DFT results

As measured, unstrained GaPO4 (P3121) has a band gap of 7.1 eV. When berlinite-type GaPO4 ((0001) in-plane biaxial strain of +2%) is calculated with HSE06@PBE, the computed E_g^dir is 6.364 eV.